DFT results

rSCAN gives a two-dimensional crystal of palladium(II) bromide (lattice fixed to that of NiBr₂) an electron work function of 5.43 eV.
GGA-PBEsol predicts that Ba₂ZrPbO₆ (P4/mmm, #123) (uniaxial strain ε = -1% along [110]) has a mean atomic volume of 15.1 Å^3/atom.
GGA-PBE predicts that sperrylite (platinum diarsenide) has an aggregate compressional wave velocity VP of 4.895 km/s, a vt (polycrystal) of 2.857 km/s and a θD from elastic constants of 355.4 K. Experimentally, it has a Debye temperature of 325 K (approximate).
GGA-PBEsol predicts that Nb₄VSe₈ (P6₃/mmc, #194) has a total magnetic moment per atom of 0.13 μ_B/atom.
GGA-PBEsol gives Sr2FeTeO6 (Fm-3m) a ΔHf of -2.01 eV/atom.
spline MEAM (force field) predicts that omega-phase titanium has a total energy relative to the hexagonal close-packed (A3) phase of -4.91 meV per atom.
GGA-PBE predicts that NdNi₄B₄ (P4₂/n, #86) has a mean atomic volume of 10.8 Å^3/atom.
GGA-PBEsol gives KYSn₂O₆ (Amm2, #38) (external pressure of 5 GPa) a mean atomic volume of 12.7 Å^3/atom.
GGA-PBEsol predicts that SiGe (R3m) (remark: without LO-TO splitting) has a maximum zone-center phonon frequency (no LO-TO splitting) of 461 cm-1. Experiment gives Si0.5Ge0.5 (diamond-type random alloy, Fd-3m) a highest zone-centre phonon of 490 cm⁻¹ (film, 300 K, Raman scattering).
PBE+D3(BJ) gives ReMoS2Te2 (P3m1) (+2% biaxial strain in the (0001) plane) a mean atomic volume of 20.4 Å^3/atom.
PBE0 gives sylvite (potassium chloride) a calculated lowest direct bandgap of 7.131 eV. Experiment gives KCl (Fm-3m) a band gap of 8.7 eV (rock salt, mostly low-temperature values).
LDA predicts that cubic strontium stannate (Pm3̄m, #221) (remark: doubtful) has a harmonic average of the effective mass of holes over crystal directions of 1.112 m₀.
GW (G₀W₀@PBE) predicts that LiC (Immm, #71) has a calculated lowest direct bandgap of 5.639 eV.
HSE predicts that RbAgSe (I4/mmm, #139) has a calculated lowest direct bandgap of 2.694 eV.
PBE+D3 gives ordered ZnS₀.₅Te₀.₅ (R3m, #160) (ε_biax = +1.6% in the (0001) plane) an effective mass of electrons of 0.11 m₀.
AM05 gives Mg₄Zn₃O₇ (Imm2, #44) a harmonic average of the effective mass of holes over crystal directions of 2.268 m₀.
SevenNet-l3i5+D3(BJ) (machine-learned potential) predicts that aluminum monoxycarbide (F4̄3m, #216) has a Hill shear modulus of 62.77 GPa, an aggregate Young's modulus Y (VRH) of 165.4 GPa, a maximum zone-centre vibrational frequency of the computational cell of 784.1 cm-1 and a relative energy vs. R3m ordering of 7.676 meV per atom.
SevenNet-0 (machine-learned potential) predicts that H2TaNbO6 (R3) has a ΔHf of -1.95 eV/atom.
GFN1-xTB (tight binding) predicts that ordered GaP₀.₅As₀.₅ (Cm, #8) (ε_biax = -1% in the (100) plane) has an E(ε) − E(0) of 1.916 meV per atom and an average of the two in-plane principal stresses (tension taken as positive) of -1.317 GPa.
GGA-PBE predicts that nickel disilicide (Fm3̄m, #225) (ε_biax = -1.2% in the (001) plane) has a N(E) within ~0.2 eV of EF of 0.301 states/eV per atom, a mean carrier speed at the Fermi energy of 6.717 10⁵ m/s, an E(ε) − E(0) of 1.696 meV per atom and an average of the two in-plane principal stresses (tension taken as positive) of -1.541 GPa.
GGA-PBEsol predicts that InAlAsBi (Pmm2, #25) (ε_biax = -1% in the (100) plane) has a maximum distance from As to its first-shell neighbors of 2.654 Å and a strain component in the direction normal to (100) of 0.721 %.
LDA predicts that cesium lead bromide (I4/mcm, #140) (remark: doubtful: it includes the strain energy of another functional's geometry) has a ΔHf of -1.51 eV/atom.
HSE06@PBE predicts that Ba₂OTe (P3m1, #156) (external pressure of 3 GPa) has a calculated lowest direct bandgap of 1.693 eV. In experiments on Ba2OTe (P4/nmm) at ambient pressure, the band gap is 2.93 eV (single crystal, optical absorption edge).
GGA-PBE predicts that Hf₉Mn₄Fe (P6₃/mmc, #194) has a total magnetic moment per atom of 0.01 μ_B/atom.
r2SCAN+rVV10 gives AgCrS2 (R3m) (+2% uniaxial strain along [0001]) a maximum local spin moment of 3.034 μ_B. In experiments on AgCrS2 (R3m), the ordered moment is 2.66 μB (for Cr, at 1.5 K, by neutron diffraction, on a powder).
PBE+D3(BJ) predicts that ordered Sn₀.₅Si₀.₅O₂ (Pmmm, #47) (external pressure of 20 GPa) has a calculated lowest direct bandgap of 2.197 eV.
GGA-PBE predicts that NbW₂Si₆ (C2/m, #12) has a N(E) within ~0.2 eV of EF of 0.256 states/eV per atom.
SCAN predicts that strontium titanate (P4mm, #99) has a calculated lowest direct bandgap of 2.703 eV. Experiment gives SrTiO3 (cubic perovskite) a smallest direct gap of 3.75 eV (Γ-Γ).
GGA-PBE gives ordered Cd₀.₈Zn₀.₂O (R3̄m, #166) (ε_biax = +1.6% in the (0001) plane) a calculated energy gap of 0.00 eV. Experimentally, Cd0.8Zn0.2O (alloy, Fm-3m) has an optical gap of 2.52 eV (film, Optical gap).
r²SCAN gives Sr₃AlAs₃ (Cmce, #64) an effective mass of electrons of 0.55 m₀.
GGA-PBE predicts that RbCaI₃ (Pnma, #62) has a calculated lowest direct bandgap of 3.460 eV.
r2SCAN+rVV10 gives TiZrGe₂O₈ (I4̄m2, #119) (lattice fixed to that of HfZrGe₂O₈) (remark: doubtful) an effective mass of electrons of 4.24 m₀.